Re2TeSe3 (P-1, #2) was studied in HSE, where its calculated direct gap Eg^dir equals 1.68 eV. 4H-SiC, doped with 10^17 cm⁻³ Al, grown at 1500 °C with anion share 1 was studied in VASP (PBEsol with hybrid band edges) (remark: in holes, at the solubility limit), where its log₁₀(doping limit/cm⁻³) equals 16.83. As in Al18Ga18N36 was studied in VASP (PBE+U), where its trap energy ET − EV equals 0.4437 eV, its hole capture barrier equals 0.0138 eV, its DLTS peak position equals 207 K and its radiative electron-capture coefficient Cn equals 9.53 10⁻¹³ cm³/s. Within r2SCAN+rVV10, LaPt2B (P6_222, #180) is found to have a magnetization M of 0.00 μB/atom. Within r²SCAN, the (001) surface plane of KRh2B2H (P4/mmm, #123) is found to have a surface energy σ of 0.37 J/m². When Ba2DyCu4O8 (Cmmm) is measured, the ordered moment is 5.9 μB (powder, for Dy, along c, saturation, neutron diffraction). Within r²SCAN, Dy-124 (Ba2DyCu4O8) (remark: 4f moments left out) is found to have a largest site-resolved magnetic moment of 0.47 Bohr magnetons, a volume magnetization μ0M of 0.00 T, a spin polarization ratio at the Fermi energy (absolute value) of 0.0 % and an energy of the lowest non-ferromagnetic order relative to the ferromagnetic state of -40 meV per magnetic atom. Within our DFT code (PBEsol), configuration 962460 of the defect formed in silicon by removing 3 host atom(s) and introducing 1 gallium atom(s) is found to have a net change in energy since the start of -0.05 eV. Within r2SCAN+rVV10, AcIn3 (Pm-3m) is found to have an E_f of -0.50 eV atom⁻¹. cubic BN, doped with 10^18.95 cm⁻³ Be, grown at 1700 °C with anion share 1 was studied in our DFT code (r2SCAN), where its log₁₀ of the free-hole density nh in cm⁻³ equals 18.27, its acceptor ionisation energy equals 0.174 eV, its log10 dopant solubility [cm^-3] equals 19.79 and its supersaturation Δμ equals -0.662 eV. LaPd (I41/amd) was studied in r²SCAN, where its volume per atom equals 25.7 Å^3/atom. Within r²SCAN, Ti2MoSb2 (I4/mmm) is found to have a volume per atom of 21.3 Å^3/atom. Within r²SCAN, SnNbS2 (P6_3/mmc, #194) is found to have an E_f of -0.98 eV atom⁻¹. YRuB2 (Pnma, #62) was studied in GGA-PBE, where its mass per unit volume equals 7.02 g/cm^3, its formation energy ΔEcp relative to the most competing phases equals -12 meV/atom, its atomization energy per atom equals 6.46 eV atom⁻¹ and its total density of states (TDOS) at EF equals 0.70 per eV per atom. Within PBE with harmonic transition-state theory and trapping, H in Pd with 10 ppm vacancies at 125 °C is found to have a log₁₀ of the gas permeability in mol/(m·s·Pa^(1/2)) of -7.894. Within r²SCAN, Cs2MgF4 (Pnma) is found to have a magnetization M of 0.00 μB/atom. Within r²SCAN, Pd3Sb (Fm-3m) is found to have an E_f of -0.37 eV atom⁻¹. Within r²SCAN, A15 Nb3Ga is found to have a magnetization M of 0.00 μB/atom. Ca3Be4Zn2As6 (C2/m, #12) was studied in HSE, where its calculated direct gap Eg^dir equals 2.26 eV. Within our DFT code (PBEsol), GaN: GaN with 1 C, 1 Ga and 1 O added, and 2 N removed, in charge state +1, structure 2025d8 is found to have a net change in energy since the start of -0.91 eV. Within r²SCAN, RhPbP (P4/nmm, #129) is found to have a mass per unit volume of 9.46 g/cm^3, a formation energy ΔEcp relative to the most competing phases of 210 meV/atom, an atomization energy per atom of 4.20 eV atom⁻¹ and a total density of states (TDOS) at EF of 0.58 per eV per atom. Within GGA-PBE, LaZr2Mo6 (P-3m1, #164) is found to have a calculated VBM–CBM gap of 0.00 eV. GaSb at +1.45% strain was studied in VASP (HSE06, coarse mesh), where its radiative recombination coefficient B equals 2.00 10⁻¹⁰ cm³/s, its log10 of the direct eeh Auger coefficient equals -28.48 cm⁶/s and its intervalley separation from Γ to the lowest X or L valley equals 0.266 eV. Interstitial H in TiPdGe (Pnma) was studied in r²SCAN, where its binding energy for single-H insertion equals -0.40 eV, its change in cell volume induced by one extra hydrogen atom equals 1.9 Å³ and its H-induced change in net cell magnetic moment (one atom added) equals 0.00 Bohr magnetons. Within r²SCAN, Li3TaO4 (I-43m, #217) is found to have an E_f of -2.71 eV atom⁻¹. PdAsP (P2_13, #198) was studied in r²SCAN, where its magnetization M equals 0.00 μB/atom. Within r2SCAN+rVV10, SiNF (Pca2_1, #29) is found to have a self-trapping energy of the hole polaron of 0.47 eV, a single-particle level of the hole polaron measured from the VBM of 1.59 eV and an activation energy for hole hopping of 0.19 eV. Within r2SCAN+rVV10, InCrO4Cl (C2/m, #12) is found to have a mass per unit volume of 3.83 g/cm^3, a formation energy ΔEcp relative to the most competing phases of -33 meV/atom and an atomization energy per atom of 4.47 eV atom⁻¹. WS2, doped with 10^15.8 cm⁻³ Ta, grown at 1100 °C with anion share 0.7 was studied in VASP (PBEsol with hybrid band edges), where its log₁₀ of the free-hole density nh in cm⁻³ equals 15.44, its acceptor ionisation energy equals 0.203 eV and its supersaturation Δμ equals -2.04 eV. NbIrSn (F-43m) was studied in r²SCAN, where its mass per unit volume equals 11.24 g/cm^3, its formation energy ΔEcp relative to the most competing phases equals -241 meV/atom and its atomization energy per atom equals 6.26 eV atom⁻¹. When ThGa (Pnma) is measured, the volume is 25.58 Å³/atom (diffraction). ThGa (I4_1/amd, #141) was studied in GGA-PBE, where its volume per atom equals 25.8 Å^3/atom. MgHg2 (I4/mmm, #139) was studied in r²SCAN, where its magnetization M equals 0.00 μB/atom. Within HSE, Ba4O3Cl2 (P-3m1, #164) is found to have a calculated direct gap Eg^dir of 2.68 eV.